Simulation summary

Calculations on Li$_2$MnO$_8$Ta$_3$ (space group R3m) (+1% uniaxial strain parallel to [0001]) with rSCAN yield a magnetic moment per atom of 0.32 μB per atom. With DFT (PBEsol), we obtain for Cu$_2$KO$_4$Y (space group Amm2) (remark: doubtful) a magnetic moment per atom of 0.03 μB per atom. Calculations on Ca$_2$HfO$_6$V (space group P4/mmm) with DFT (PBE) (remark: doubtful) yield a magnetic moment per atom of 0.07 μB per atom. Calculations on CdI2-type iron(II) bromide (space group P-3m1) (-2% uniaxial strain parallel to [11-20]) with rev-vdW-DF2 yield a magnetic moment per atom of 1.33 μB per atom. Experimentally, unstrained FeBr2 (P-3m1) has a saturation moment per atom of 1.416 μB (in a saturating field, 4.2 K, magnetization above the metamagnetic transition at 3.15 T). With DFT-LDA, we obtain for Co$_8$NbTa$_3$ (space group P3m1) a magnetic moment per atom of 0.00 μB per atom. Calculations on Fe$_3$Li$_4$NiO$_8$ (space group R-3m) ((0001) biaxial strain, ε = -3.6%) with revTPSS yield a magnetic moment per atom of 0.31 μB per atom. With DFT (PBEsol), we obtain for AlLa$_2$O$_6$Ru (space group R-3) (-0.5% uniaxial strain parallel to [0001]) a magnetic moment per atom of 0.10 μB per atom. With DFT (PBE), we obtain for PtS$_4$V (space group P2/m) (at a pressure of 6 GPa) a magnetic moment per atom of 0.19 μB per atom.